Calculated properties

* ErTl (space group Pm-3m): HISS calculated Eg 0.00 eV
* (0001)-oriented FeRh4Si2 surface (space group R-3m), 6.6 Å slab: HSE06 calculated Eg 0.00 eV
* (110)-oriented VMo surface (space group Pm-3m), 12.9 Å slab: HISS+SOC calculated Eg 0.00 eV
* In3Au2P5 (space group C2/m): r2SCAN calculated Eg 0.00 eV
* Mg4GaSn5 (space group P4/mmm), (110) surface, 7.1 Å film: HSE06 calculated Eg 0.00 eV
* PdNi2Sn4 (space group C2/m): HSE06 calculated Eg 0.00 eV
* (11-20)-oriented TiIrGe surface (space group P-6m2), 10.6 Å slab: HSE06 calculated Eg 0.00 eV [measured: bulk TiIrGe (Pnma): band gap = 0 eV (a metal, no gap)]
* AlB2-type TaB2 (space group P6/mmm): HSE06 calculated Eg 0.00 eV [measured: band gap = 0 eV (metallic, no gap)]
* ZrTiPdIn (space group P4mm), (110) surface, 12.8 Å film: HSEsol calculated Eg 0.00 eV
* (11-20)-oriented Pd8AuSn6 surface (space group R-3), 7.8 Å slab: HSE06 calculated Eg 0.00 eV
* Y4Ru3Ni (space group I4/mmm): HSE06 calculated Eg 0.00 eV
* (100)-oriented BeHg3S4 surface (space group I-42m), 14.0 Å slab: PBEsol calculated Eg 0.62 eV
* (100)-oriented TaNb2Si2 surface (space group P4/mbm), 10.0 Å slab: HSE06 calculated Eg 0.00 eV
* Fr3Bi, (110)-oriented film, thickness ≈ 10 Å, Li substituted for the outermost Fr: HSE06 calculated Eg 0.00 eV
* V3WCr (space group C2/m), (001) surface, 17.5 Å film: HSE06 calculated Eg 0.00 eV
* (11-20)-oriented HgP2 surface (space group Cm), 6.7 Å slab: HSE06 calculated Eg 0.00 eV
* (10-10)-oriented RhIn2 surface (space group P-62m), 12.8 Å slab: N12 calculated Eg 0.00 eV
* (11-20)-oriented Y2Cu6Al surface (space group P-3m1), 10.7 Å slab: SOGGA calculated Eg 0.00 eV
* (110)-oriented tin ditelluride surface (space group Pa-3), 5.3 Å slab: LDA calculated Eg 0.85 eV
* BaNiSi (space group Cmce), (001) surface, 7.5 Å film: r2SCAN calculated Eg 0.00 eV
* SrMg2P2 (space group P-3m1): LAK calculated Eg 2.12 eV
* (110)-oriented La5AgIn4 surface (space group P4/mmm), 7.8 Å slab: HSE06 calculated Eg 0.00 eV
* (001)-oriented Cu2InSn surface (space group Pmmn), 14.3 Å slab: PBEsol calculated Eg 0.00 eV
* WGe2 (space group Pnma): r2SCAN calculated Eg 0.00 eV